Simulation summary

## HfTaTiSi6 [P2]
PBEsol+DMFT results
largest persistent d-electron local moment in the paramagnet: 0.041 Bohr magnetons
maximum short-time (τ = 0) d-shell moment: 1.622 Bohr magnetons
m*/m_band: 1.039

## tetragonal Cd₂Zn₃Te₅ [I4̄m2, tetragonal], +3.6% shear deformation between [100] and [001]
M05 results
calculated VBM–CBM gap: 2.49 eV
expt.: Cd0.4Zn0.6Te (alloy, zincblende, F-43m): optical gap = 1.7 eV (film, direct, thermally evaporated, annealed at 400 C in Ar, UV-VIS-NIR spectroscopy)

## InAl3P4 [Amm2], at 6 GPa
r²SCAN results
lowest q = 0 optical phonon frequency ν_opt (minus sign if imaginary): 62.72 cm⁻¹
mean phonon thermal conductivity κ_ph at a temperature of 300 K: 35.49 W/(m·K)
isotopically pure lattice thermal conductivity κ_pure at 300 K, averaged over x, y and z: 35.56 W/(m·K)

## tetragonal YScV₂O₈ [I4̄, tetragonal], (001) plane strained biaxially by +1.5%
GGA-PBEsol results
static relative permittivity: 24.6

## orthorhombic CoB (cobalt monoboride) [Pnma, orthorhombic]
LDA results
near-Fermi-level density of states (DOS, window half-width ≈ 0.2 eV): 0.188 states/eV per atom

## tetragonal Rh₂PdGa [I4/mmm, tetragonal]
HSE06 results
remark: doubtful: it includes the strain energy of another functional's geometry
formation energy from the elements: -0.39 eV atom⁻¹

## orthorhombic Mg₂Zn₂S₃Te [Cmmm, orthorhombic]
HSE06 results
calculated VBM–CBM gap: 0.00 eV

## tetragonal Hg₅S₂Se₂Te [I4̄m2, tetragonal]
GGA-PBEsol results
mean atomic volume: 28.4 Å^3/atom

## CaMg2N2 [P-3m1], -1.5% uniaxial strain along [0001]
DD-RSH-CAM results
calculated lowest direct bandgap: 3.642 eV
expt.: unstrained CaMg2N2 (P-3m1): band gap = 3.25 eV (powder, optical reflectance)

## rhombohedral AgNa₂YCl₆ [R3, rhombohedral]
GGA-PBEsol results
remark: without LO-TO splitting
top zone-centre optical mode: 271 cm⁻¹

## tetragonal Ti₃Pt₂Ga [P4/mmm, tetragonal]
SG4 results
calculated VBM–CBM gap: 0.00 eV

## tetragonal MgIn₃ [I4/mmm, tetragonal]
GGA-PBEsol results
near-Fermi-level density of states (DOS, window half-width ≈ 0.2 eV): 0.398 states/eV per atom
Fermi velocity averaged over the Fermi surface: 12.16 10⁵ m/s

## IrAgSn4 [P4/mmm]
SCAN results
remark: doubtful: it includes the strain energy of another functional's geometry
formation energy from the elements: -0.09 eV atom⁻¹

## tetragonal AgAuSn₄ [P4/mmm, tetragonal]
r2SCAN+SOC results
mean atomic volume: 25.4 Å^3/atom

## hexagonal BaPdSb [P6̄m2, hexagonal], in the BaPdAs lattice
HSE06 results
near-Fermi-level density of states (DOS, window half-width ≈ 0.2 eV): 0.364 states/eV per atom
Fermi velocity averaged over the Fermi surface: 7.268 10⁵ m/s

## orthorhombic Al₃BP₃As [Pmm2, orthorhombic], (001) plane strained biaxially by +0.5%
GGA-PBEsol results
mean atomic volume: 18.6 Å^3/atom

## rhombohedral CoCr₂SnO₆ [R3, rhombohedral]
GGA-PBEsol results
remark: without LO-TO splitting
top zone-centre optical mode: 595 cm⁻¹

## orthorhombic Cd₂ZnSTe₂ [Imm2, orthorhombic]
r²SCAN results
formation energy from the elements: -0.62 eV atom⁻¹

## rhombohedral CsAlC₂O₆ [R3̄, rhombohedral]
mTASK results
remark: doubtful
conduction-band effective mass: 1.77 mₑ

## monoclinic BaLi₂HfSe₃S [Cm, monoclinic]
AM05 results
conduction-band effective mass: 0.78 mₑ

## trigonal KNaZn₂Sb₂ [P3̄m1, trigonal]
HSE06 results
conduction-band effective mass: 0.10 mₑ

## trigonal barium disilicide [P3̄m1, trigonal], -1.2% [0001] uniaxial strain
GGA-PBEsol results
lowest q = 0 optical phonon frequency ν_opt (minus sign if imaginary): 146.7 cm⁻¹

## cubic Cr₃Si (trichromium silicide) [Fm3̄m, cubic], uniaxially strained by +1.6% along [001], zero transverse strain
GGA-PBEsol results
magnetization M: 0.27 μ_B/atom

## tetragonal SrCaO₂ [P4/mmm, tetragonal]
evGW0@r2SCAN results
calculated lowest direct bandgap: 5.997 eV